| Formula | Symmetry | System | Method | V/N [A^3/atom] | lab value |
|---|---|---|---|---|---|
| ReMoKO6 | P4/nmm, tetragonal | nonmagnetic calculation | r2SCAN | 12.6 | - |
| gamma-PdCl2 | P21/c | - | optB86b-vdW | 22.0 | PdCl2 (Pnnm): volume = 23.33 Å³/atom (diffraction) |
| TiMnLiCl6 | P312, trigonal | - | r²SCAN+U+rVV10 | 22.0 | - |
| Fe2Si | Cmcm | - | r2SCAN | 11.5 | - |
| Pd3O4 | Pm-3n, cubic | - | PBE | 12.7 | - |
| Ni2ScMoO6 | P1 | - | r²SCAN+U | 10.8 | - |
| RhAlTe | P-3m1, trigonal | nonmagnetic calculation | r²SCAN+rVV10 | 22.0 | - |
| Pb4O(PO4)2 | C2 | - | PBE | 17.6 | Pb4O(PO4)2 (P21/c): volume = 15.75 Å³/atom (diffraction) |